DFT-PBE predicts that the Ni-Ag-Al compound NiAg₃Al₃ [#8] has a calculated band-gap energy of 0.00 eV.
As measured, MgZnO2 (alloy, P63mc) has a band gap of 4.5 eV (film). HSE06@PBE predicts that MgZnO2 [P3m1] (+1% biaxial strain in the (10-10) plane) has a calculated band-gap energy of 3.38 eV.
As measured, Pb0.5Sr0.5TiO3 (alloy) has an optical gap of 3.55 eV (film). DFT-PBE predicts that SrPbTi2O6 [P4/mmm] (+1.5% biaxial strain in the (001) plane) has a calculated band-gap energy of 1.80 eV.
DFT-r2SCAN gives the Ta-Mo-Co compound Ta₂MoCo₉ [#166] (+1.6% uniaxial strain parallel to [0001]) a calculated band-gap energy of 0.00 eV.
DFT-PBE predicts that the tantalum tungsten carbide Ta₂WC₃ [#71] has a calculated band-gap energy of 0.00 eV.
WC predicts that ordered In₁.₅Al₀.₅O₃ [#146] (-1.2% (0001) biaxial strain) has a calculated band-gap energy of 1.54 eV.
PBE+D3 gives ZnHgSSe [#160] (+1% uniaxial strain parallel to [112̄0]) a calculated band-gap energy of 0.24 eV.
DFT (LDA) gives Zr₂GeSiO₈ [#12] a calculated band-gap energy of 1.29 eV.
DFT-PBEsol predicts that a sheet of Hg3Ga3Se2STe3 has a calculated band-gap energy of 0.00 eV.
HSE06@PBE gives the calcium magnesium antimonide CaMg₂Sb₂ [#164] (ε_biax = +1.5% in the (0001) plane, all other strains zero) a calculated band-gap energy of 1.24 eV.
DFT-PBE predicts that GeSi₅C₆ [#156] (at the lattice parameters of SnSi₅C₆) has a calculated band-gap energy of 1.72 eV.
DFT (LDA) predicts that the potassium lanthanum titanium oxide KLaTi₂O₆ [#123] (+1.5% (100) biaxial strain) has a calculated band-gap energy of 1.76 eV.
DFT-HSE06 predicts that the lanthanum palladium zinc oxide La₄PdZnO₈ [#12] has a calculated band-gap energy of 2.03 eV.
Measurements on Mg0.2Zn0.8O (wurtzite, P63mc) find a band gap of 3.58 eV (film, 300 K, UV-Vis transmittance and reflectance). DFT-r2SCAN predicts that ordered Mg₀.₂Zn₀.₈O [#8] (+0.5% (100) biaxial strain) has a calculated band-gap energy of 1.59 eV.
HSE06@PBE gives cubic PbZrO3 [Pm-3m] (started as Pmmm) a calculated band-gap energy of 3.50 eV.
DFT-PBEsol gives ordered Zr₀.₇₅Hf₀.₂₅Se₂ [#115] a calculated band-gap energy of 0.26 eV.
DFT-PBE gives the vanadium manganese arsenide VMnAs [#129] (+0.75% (100) biaxial strain) a calculated band-gap energy of 0.00 eV.
WC gives WC-type tungsten mononitride (ε_biax = +2% in the (0001) plane, all other strains zero) a calculated band-gap energy of 0.00 eV.
DFT-PBE gives TlGaSeTe [#69] (+2% uniaxial strain parallel to [100]) a calculated band-gap energy of 0.49 eV.
GW (G0W0 from PBE) predicts that Pb₂SbI [#156] has a calculated band-gap energy of 0.47 eV.
RPBE predicts that NiPtCu6 [Fm-3m] has a calculated band-gap energy of 0.00 eV.
DFT-PBE gives the barium lead titanium oxide BaPbTi₂O₆ [#123] a calculated band-gap energy of 1.85 eV.
As measured, YS (Fm-3m) at ambient pressure has a band gap of 0 eV (a metal, no gap). DFT-PBEsol gives B1 yttrium monosulphide (at p = 4.5 GPa) a calculated band-gap energy of 0.00 eV.
HSE06@PBE predicts that Sr₂ZrGeO₆ [#225] has a calculated band-gap energy of 6.34 eV.